LaNiGa$_2$ (#63), (131) surface / learned potential, on a structure that it relaxed and DFT didn't / hydrogen adatom adsorption energy E$_{ad}$ predicted by an ML potential on its own relaxed structure: -0.55 eV / nitrogen adatom adsorption energy E$_{ad}$ predicted by an ML potential on its own relaxed structure: -0.89 eV / E$_{ads}$(H) − E$_{ads}$(N) (MLIP relaxation and energies): 0.34 eV
AcPd$_2$Si$_2$ (#139), (001) surface / r²SCAN / surface energy: 1.35 J/m^2
Ba$_2$InN (#11) / r2SCAN+rVV10 / magnetic moment per atom: 0.00 μB per atom
IrTaO4 (I41md), Zr on Ta's site / the study of a defect (r2SCAN, against HSE06's band edges, with one trapped carrier's self-interaction removed) / ΔH$_f$ of the defect at E$_F$ = E$_{VBM}$ + E$_g$/2 in its most favorable growth limit: -0.42 eV / photon energy at the acceptor emission maximum: 1.90 eV / classical energy barrier to non-radiative capture at the defect: 2.73 eV
BaPd$_2$Si (#63), (001) surface / r²SCAN / work function φ: 3.12 eV
1:1:1 Br/Cl/NC-terminated Si(111) surface (ε = +2%) / HSE06 / ionisation energy: 6.89 eV / electron affinity: 5.90 eV
V$_2$Si$_2$O$_9$ (#156) / r²SCAN / formation enthalpy: -2.67 eV atom⁻¹
BaCu$_4$Se$_3$ (#63) / r²SCAN / volumetric mass density: 6.53 g/cm^3 / ΔE vs. competing phases: 8 meV per atom / cohesive energy E$_c$: 3.86 eV atom⁻¹
Ca$_2$SmRh$_2$ (#12) / PBEsol / volumetric mass density: 6.01 g/cm^3 / N(E$_F$): 0.45 per eV per atom
B19 MoIr (Pmma) / r²SCAN / volumetric mass density: 16.24 g/cm^3 / ΔE vs. competing phases: -69 meV per atom / cohesive energy E$_c$: 6.72 eV atom⁻¹ / N(E$_F$): 0.65 per eV per atom
NaCaLaCl6 (P3) / r²SCAN / volumetric mass density: 3.23 g/cm^3 / ΔE vs. competing phases: 14 meV per atom / cohesive energy E$_c$: 4.25 eV atom⁻¹
Ca$_2$MgSi$_2$O$_7$ (#113) / r²SCAN / V/N: 12.7 Å³/atom [lab value: volume 12.93 Å³/atom (diffraction)]
Pd(100)|NiO|MgO at +1% strain / VASP (PBE+U) / work function: 3.22 eV / ordering energy (ΔE$_{ord}$): 36.7 meV / stress–thickness product σ$_f$·t$_f$: -7.63 N/m / work of separation (WoS): 0.779 J/m^2
HfPd$_3$ (#221) / PBE / V/N: 16.2 Å³/atom [lab value: HfPd3 (P63/mmc): volume 15.57 Å³/atom (diffraction)]
1.5% tensile-strained CH$_3$/Ge$_2$/H slab at a sheet hole concentration of 8 × 10^12 cm^-2 / our DFT code (LDA, rigid bands) / electric-field-induced change in E$_g$: 4 meV / gate bias (V$_G$): -0.130 V / capacitive effective thickness: 1.70 nm
Na$_2$Zr$_6$N$_7$ (#164) / r2SCAN+rVV10 / formation enthalpy: -1.72 eV atom⁻¹
cubic ZnS, (110) surface / r2SCAN+rVV10 / E$_{vac}$ − E$_{VBM}$ (semilocal DFT): 6.32 eV / electron affinity χ from a semilocal functional: 3.61 eV [lab value: ionisation energy 7.5 eV ((110) face, photoemission), electron affinity 3.8 eV ((110) face, photoemission ionisation energy minus band gap)]
ThZnPN (#166) / r2SCAN+rVV10 / theoretical band gap: 1.33 eV
CsNi$_4$H$_2$Se$_2$ (#65) / PBE / V/N: 15.2 Å³/atom
hexagonal ReB$_2$ / r²SCAN / volumetric mass density: 12.67 g/cm^3 / cohesive energy E$_c$: 7.10 eV atom⁻¹ / N(E$_F$): 0.20 per eV per atom [lab value: density 12.7 g/cm³]
PaTe$_2$ (#164) / PBEsol / V/N: 34.5 Å³/atom
GaIn$_3$As$_3$P at a strain of +0.5% / PBEsol / ΔE vs. binaries: 33.9 meV per atom
Rb2SnCl6 (Fm-3m) / r2SCAN+rVV10 / electron density-of-states effective mass: 0.48 m0 / effective electron mass m$_n$* in the direction of lowest mass: 0.50 m0 / electron effective mass in the heaviest direction: 0.50 m0 / energy of the next band above the CBM at the same k-point, relative to the CBM: 3.54 eV / hole DOS mass: 7.63 m0 / minimum eigenvalue of the hole effective-mass tensor: 2.01 m0
FrSbO$_3$ (#148), (0001) surface / band alignment in G0W0 (on r2SCAN's bands) / IP (G0W0): 5.46 eV / depth of the G0W0 conduction band minimum below the vacuum level at the most stable surface: 0.68 eV
ErAl$_2$ (#191), hydrogen interstitial / r²SCAN (remark: 4f moments left out) / single-atom hydrogen binding energy in the host: 0.04 eV / excess volume of the cell with one added H atom over the pristine cell: 0.3 Å³ / change in total magnetization of the cell upon insertion of one H atom: 0.00 Bohr magnetons
Mg$_2$Zr$_5$C$_3$N$_3$ (#160) / r²SCAN / V/N: 13.3 Å³/atom
LiTh$_2$CCl$_2$ (#164), face: (0 0 1) / PET-OMat, on slabs that it relaxed and DFT didn't / Wulff-averaged surface energy from slabs optimized solely with a machine-learned force field: 0.43 J/m^2 / fraction of the equilibrium crystal shape covered by its dominant {hkl} family, from slabs relaxed only with a machine-learning potential: 47 % / equilibrium crystal shape (ECS) flatness with MLFF-only slab relaxation: 2.28 / elongation ratio of the Wulff construction (ML-potential-relaxed slabs, no DFT relaxation): 1 / sphericity of the equilibrium crystal shape (MLIP-only slab relaxation): 0.82 / {001} area fraction of the Wulff shape (slabs relaxed by MLIP only): 47 %
KSrPSe$_4$ (#11) / r2SCAN+rVV10 / volumetric mass density: 3.86 g/cm^3 / ΔE vs. competing phases: -6 meV per atom / cohesive energy E$_c$: 3.63 eV atom⁻¹
SiH$_2$Cl$_2$ as modeled / Quantum ESPRESSO (B86bPBE-XDM) / lattice energy E$_{latt}$: 37.8 kJ/mol / molar volume: 58.8 cm³/mol
MoTeO$_6$ (#148), gap: HSE06, wavelength: 589, thickness: 500 / r2SCAN+U with independent particles and HSE06's gap, where absorption reaches 1 per μm (remark: by direct transitions alone, 0.51 eV above the indirect gap) / optical absorption edge taken at α = 1 μm⁻¹: 3.39 eV
Na3VOS3 (R3m) / r²SCAN / volumetric mass density: 2.42 g/cm^3 / ΔE vs. competing phases: 54 meV per atom / cohesive energy E$_c$: 3.97 eV atom⁻¹
GdHSe (P-6m2) / the free ion's multiplets / theoretical free-ion effective moment per f ion at 300 K: 7.9 Bohr magnetons